PET-OMat-S (machine-learned potential) run on K2RuCl3Br3 (space group R3m), +1% biaxial strain in the (0001) plane finished: volume = 30.5 Å³/atom
DFT-PBE run on D019 Mg0.25Cd0.75 finished: volume = 21.9 Å³/atom [experimental value: volume 21.22 Å³/atom (diffraction)]
MACE-MPA-0 (machine-learned potential) run on rhombohedral CoPd (space group R-3m), +0.75% biaxial strain in the (10-10) plane finished: volume = 13.6 Å³/atom
DFT-PBEsol run on tetragonal Ba2FeNbO6 (space group P4/mmm), P4/mmm order with 67% unlike pairs finished: volume = 13.0 Å³/atom
DFT (LDA) run on rhombohedral B2NP (space group R3m), +1% biaxial strain in the (0001) plane finished: volume = 8.7 Å³/atom
rigid-ion Morse (force field) run on trigonal Mg2ZnO3 (space group P-3m1), -0.8% biaxial strain in the (0001) plane finished: volume = 9.3 Å³/atom
DFT-PBEsol run on double perovskite Sr2InTaO6 finished: volume = 13.4 Å³/atom [experimental value: volume 13.35 Å³/atom (diffraction)]
DFT-r2SCAN run on KAgGeS3 (space group P21) finished: volume = 25.3 Å³/atom
DFT-r2SCAN run on hexagonal SrZrSe3 (space group P63/mmc) finished: volume = 27.9 Å³/atom
PBE+D3(BJ) run on trigonal WVS3Se (space group P3m1) finished: volume = 17.6 Å³/atom
DFT-PBEsol run on GeSi3O8 (space group P321) finished: volume = 16.3 Å³/atom
DFT-r2SCAN run on cubic NiGe (space group Pm-3m) finished: volume = 12.7 Å³/atom [experimental value: NiGe (Pnma): volume 13.40 Å³/atom (diffraction)]
PET-OMAD-S (machine-learned potential) run on monoclinic ordered Si0.5Ge2.5N4 (space group Pm) finished: volume = 12.0 Å³/atom
DFT-PBE run on GeBi2SeTe3 (space group Imm2) finished: volume = 34.7 Å³/atom
SevenNet-l3i5 (machine-learned potential) run on orthorhombic InScAl2O6 (space group Imm2) finished: volume = 10.0 Å³/atom
optB88-vdW run on Ni6SbSe2 (space group I4mm) finished: volume = 14.4 Å³/atom
DFT (LDA) run on rhombohedral Li2SbVO6 (space group R-3) finished: volume = 9.5 Å³/atom
DFT-PBEsol run on monoclinic Ta7NbC2N2 (space group Pm) finished: volume = 13.4 Å³/atom
TPSS run on tetragonal ordered InP0.5As0.5 (space group P-4m2) finished: volume = 27.7 Å³/atom
DFT-PBEsol run on tetragonal TaMoIr2 (space group P4/mmm) finished: volume = 15.1 Å³/atom
SevenNet-0 (machine-learned potential) run on cubic Si4GeC3 (space group P-43m), -3% biaxial strain in the (110) plane finished: volume = 12.3 Å³/atom
PET-OMat-S (machine-learned potential) run on NaCuCdTe2 (space group P-4m2) finished: volume = 29.1 Å³/atom
DFT-r2SCAN run on orthorhombic YLuZr2O7 (space group Imma) finished: volume = 12.9 Å³/atom
PET-OMat-S (machine-learned potential) run on hexagonal WC (space group P-6m2) finished: volume = 10.6 Å³/atom [experimental value: volume 10.38 Å³/atom (diffraction)]
DFT-PBEsol run on rhombohedral KSnS2 (space group R-3m), +2% uniaxial strain along [0001] finished: volume = 25.0 Å³/atom [experimental value: unstrained KSnS2 (R-3m): volume 24.89 Å³/atom (diffraction)]
PBE+U run on rhombohedral BaAl2SnO6 (space group R32) finished: volume = 11.4 Å³/atom
DFT-PBEsol run on orthorhombic PdAg2ZnAl4 (space group Amm2) finished: volume = 15.6 Å³/atom
DFT-PBEsol run on rhombohedral NaWO2 (space group R-3m) finished: volume = 10.2 Å³/atom
MACE-MPA-0 (machine-learned potential) run on orthorhombic AuIn2Sn2 (space group Aea2), +3% biaxial strain in the (001) plane finished: volume = 26.3 Å³/atom
MACE-MPA-0 (machine-learned potential) run on monoclinic CoMg3O4 (space group Pm) finished: volume = 12.2 Å³/atom
PW91 run on trigonal BaTiCO (space group P3m1) finished: volume = 18.8 Å³/atom
PET-OMAD-S (machine-learned potential) run on trigonal Ga2Al4AsPSb4 (space group P3m1), -1.6% biaxial strain in the (0001) plane finished: volume = 25.7 Å³/atom